Calculations on PdNiAg2 in Pmmm, #47 with PBEsol yield a magnetization M of 0.11 μB per atom. Calculations on Sr2FeWO6 in Fm-3m, #225 with r²SCAN yield a magnetization M of 0.40 μB per atom. Calculations on B2 MnZn in Pm-3m with optB88-vdW yield a magnetization M of 0.00 μB per atom. Calculations on HfFe4Si2 in P42/mnm with PBE yield a magnetization M of 0.49 μB per atom. With PBEsol, we obtain for GdPd in Cmcm, #63 (-1.5% uniaxial strain parallel to [010]) a magnetization M of 3.59 μB per atom. Calculations on Rb2Mn3Ge5O14 in P1 with r²SCAN yield a magnetization M of 0.21 μB per atom. With PBEsol, we obtain for Hf2WTiO8 in Pm, #6 (biaxial ε∥ = -1.6%, (001) plane) a magnetization M of 0.00 μB per atom. With r²SCAN, we obtain for CaCu5-type LaNi5 a magnetization M of 0.28 μB per atom. With PBEsol, we obtain for FeMn2CSn in P4/mmm, #123 (pressurized to 4 GPa) a magnetization M of 0.62 μB per atom. With WC, we obtain for FeNiB2 in Amm2, #38 (sheared by +0.75% between the [001] and [010] axes) a magnetization M of 0.23 μB per atom. Calculations on Lu2Fe17C3 in R-3m, #166 with PBE yield a magnetization M of 1.54 μB per atom. Calculations on Fe5Co2Pd2Mn in Amm2, #38 with PBEsol yield a magnetization M of 1.85 μB per atom. With PBEsol, we obtain for half-Heusler NiMnSb in F-43m (at 10 GPa) a magnetization M of 1.33 μB per atom. Measurements on NiMnSb (C1_b half-Heusler, F-43m) at ambient pressure find a saturation moment per atom of 1.33 μB. With r²SCAN, we obtain for NiFe in R-3m a magnetization M of 1.74 μB per atom. In the lab, NiFe (alloy, Fm-3m) shows a saturation moment per atom of 1.64 μB (magnetic induction). With PBEsol, we obtain for Fe3O4 in Fd-3m, #227 (+1.6% (110) biaxial strain, out-of-plane dimension fixed) (remark: not the ground state) a magnetization M of 0.86 μB per atom. Measurements on unstrained Fe3O4 (spinel, Fd-3m) find a saturation moment per atom of 0.6 μB. With PBE, we obtain for ScFeGe in P-62m, #189 a magnetization M of 0.59 μB per atom. With PBE, we obtain for VAu4 in I4/m, #87 (remark: not the ground state) a magnetization M of 0.40 μB per atom. Measurements on it find a saturation moment per atom of 0.2 μB (0 K, approximate value, ordered alloy). With PBE+U, we obtain for CsMnGeO4 in Pna21 a magnetization M of 0.57 μB per atom. With r²SCAN, we obtain for Nb4VSe8 in P63/mmc, #194 (pressurized to 8 GPa) a magnetization M of 0.14 μB per atom. With r²SCAN, we obtain for Mn3Ni4ZnO12 in Im-3 a magnetization M of 0.75 μB per atom. With r²SCAN, we obtain for Mn3FeP4O16 in Pm, #6 a magnetization M of 0.04 μB per atom. Calculations on Rb3CoNi2F9 in P63/mmc, #194 with r²SCAN yield a magnetization M of 0.00 μB per atom. With LDA, we obtain for Co3Ge2 in P-6m2 (+1.5% uniaxial strain along [0001], other dimensions held) a magnetization M of 0.30 μB per atom. Calculations on Zn2CrP2O9 in C2, #5 with r²SCAN yield a magnetization M of 0.14 μB per atom. With PBEsol, we obtain for hexagonal BaCoO3 (biaxial ε∥ = -1%, (0001) plane) a magnetization M of 0.20 μB per atom. Calculations on Na4CuPdF8 in P-1 (+1.2% biaxial strain in the (001) plane) with PBEsol yield a magnetization M of 0.07 μB per atom. Calculations on sarcopside-type Ni3P2O8 (pressurized to 9 GPa) with PBEsol yield a magnetization M of 0.46 μB per atom. Calculations on rock-salt CrN in Fm-3m with optB86b-vdW (remark: not the ground state) yield a magnetization M of 1.11 μB per atom. Calculations on FeCoPt in I4mm (on the lattice of FeCoNi) with PBEsol yield a magnetization M of 0.86 μB per atom. Calculations on HfTi2VO8 in Cm with PBE0 yield a magnetization M of 0.08 μB per atom. Calculations on VSSe in P-3m1 (on the lattice of TiSSe) with vdW-DF-cx yield a magnetization M of 0.24 μB per atom. Calculations on a 2D sheet of AgCrP2Se6 (uniaxial strain of +3.6% in the sheet plane, transverse to the shortest primitive vector) with r²SCAN yield a magnetization M of 0.30 μB per atom.